Calculated properties

According to SevenNet-l3i5 (machine-learned potential), CuMgO2 [P-6m2] has a shear modulus (Hill average) of 24.08 GPa and a Young's modulus (Hill average) of 67.86 GPa.
At the PBE level, hawleyite (CdS) shows a shear modulus (Hill average) of 16.38 GPa, a Young's modulus (Hill average) of 44.63 GPa and an elastic constant C44 of 23.58 GPa. As measured, CdS (P63mc) has a Young's modulus of 45 GPa. As measured, CdS (hexagonal, P63mc) has a shear modulus of 15 GPa (293 K, polycrystal average from single-crystal data).
At the GFN1-xTB (tight binding) level, TiN shows a shear modulus (Hill average) of 103.6 GPa, a Young's modulus (Hill average) of 271.4 GPa, an elastic constant C11 of 377.0 GPa, an elastic constant C12 of 167.8 GPa, an elastic constant C44 of 103.0 GPa and a Poisson's ratio (Hill average) of 0.310. When it is measured, the shear modulus is 210 GPa (polycrystal, 298 K), the Young's modulus is 440 GPa, the C11 is 625 GPa (cubic), the C12 is 165 GPa (cubic), the C44 is 163 GPa (cubic) and the Poisson's ratio is 0.22 (ceramic).
At the PBEsol level, AlN [P63/mmc] shows a shear modulus (Hill average) of 189.6 GPa, a Young's modulus (Hill average) of 454.8 GPa, an energy relative to the rocksalt structure of 165.3 meV/atom, a Poisson's ratio (Hill average) of 0.200 and a longitudinal speed of sound in a polycrystal of 11.20 km/s. When AlN (P63mc) is measured, the shear modulus is 126 GPa (ceramic, hot-pressed), the Young's modulus is 340 GPa (ceramic, 98% AlN) and the Poisson's ratio is 0.25 (ceramic, 298 K). When AlN (wurtzite, P63mc) is measured, the longitudinal speed of sound is 10127 m/s, or 10.127 km/s.
At the PBEsol level, HgPbTe2 [P4/mmm] shows a shear modulus (Hill average) of 17.07 GPa, a Young's modulus (Hill average) of 45.72 GPa, an elastic constant C11 of 70.83 GPa, an elastic constant C12 of 47.73 GPa, an elastic constant C13 of 23.44 GPa and an elastic constant C33 of 95.45 GPa.
At the PET-OMat-S (machine-learned potential) level, ordered Hf0.25Zr0.25Ti0.5Si2 [Amm2] shows a shear modulus (Hill average) of 87.04 GPa, a Young's modulus (Hill average) of 212.1 GPa, a Poisson's ratio (Hill average) of 0.218, a longitudinal speed of sound in a polycrystal of 6.773 km/s, a transverse speed of sound in a polycrystal of 4.066 km/s and an elastic Debye temperature of 536.9 K.
At the PET-MAD-S 1.6 (machine-learned potential) level, B1 InAs shows a shear modulus (Hill average) of 30.33 GPa, a Young's modulus (Hill average) of 78.17 GPa, an energy relative to the zinc blende structure of 237.0 meV/atom, a Poisson's ratio (Hill average) of 0.289, a longitudinal speed of sound in a polycrystal of 3.860 km/s and a transverse speed of sound in a polycrystal of 2.103 km/s. In the lab, InAs (F-43m) shows a shear modulus of 28 GPa, a Young's modulus of 76 GPa (polycrystal), a Poisson's ratio of 0.3, a longitudinal speed of sound of 4.28 km/s and a transverse speed of sound of 2.35 km/s.
According to MACE-MPA-0 (machine-learned potential), ordered Hf0.5Zr0.5GeO4 [I-4m2] has a shear modulus (Hill average) of 76.73 GPa, a Young's modulus (Hill average) of 203.4 GPa, an elastic constant C11 of 329.8 GPa, an elastic constant C12 of 75.82 GPa, an elastic constant C13 of 137.7 GPa and an elastic constant C33 of 415.0 GPa.
According to SevenNet-0 (machine-learned potential), ordered Sn0.25Si0.75O2 [C2] has a shear modulus (Hill average) of 24.57 GPa and a Young's modulus (Hill average) of 43.53 GPa.
At the AM05 level, rutile HfO2 shows a shear modulus (Hill average) of 106.8 GPa, a Young's modulus (Hill average) of 277.1 GPa, an elastic constant C11 of 283.8 GPa, an elastic constant C12 of 199.8 GPa and an elastic constant C13 of 155.8 GPa. Measurements on HfO2 (P21/c) find a shear modulus of 109.2 GPa (powder, sonic resonance at room temperature). Measurements on HfO2 (monoclinic, P21/c) find a Young's modulus of 240 GPa (298 K).
At the MACE-MPA-0 (machine-learned potential) level, Ba2SrSn3O9 [P-3m1] shows a shear modulus (Hill average) of 83.12 GPa, a Young's modulus (Hill average) of 206.8 GPa, a Poisson's ratio (Hill average) of 0.244, a longitudinal speed of sound in a polycrystal of 6.083 km/s, a transverse speed of sound in a polycrystal of 3.540 km/s and an elastic Debye temperature of 480.7 K.
At the PET-MAD-S 1.6 (machine-learned potential) level, Mg [Im-3m] shows a shear modulus (Hill average) of 16.66 GPa and a Young's modulus (Hill average) of 43.51 GPa. In the lab, Mg (P63/mmc) shows a shear modulus of 17 GPa (approximate engineering value). In the lab, Mg (hexagonal, P63/mmc) shows a Young's modulus of 44.7 GPa (298 K).